Calculated properties

crystal  symmetry  system  functional  average volume per atom [A^3/atom]  experiment
2H-PbI₂  -  -  PBE+D3(BJ)  41.8  volume = 41.79 Å³/atom (diffraction)
MgZn4S5  R3m  +1.5% biaxial strain in the (0001) plane  PBEsol  20.3  -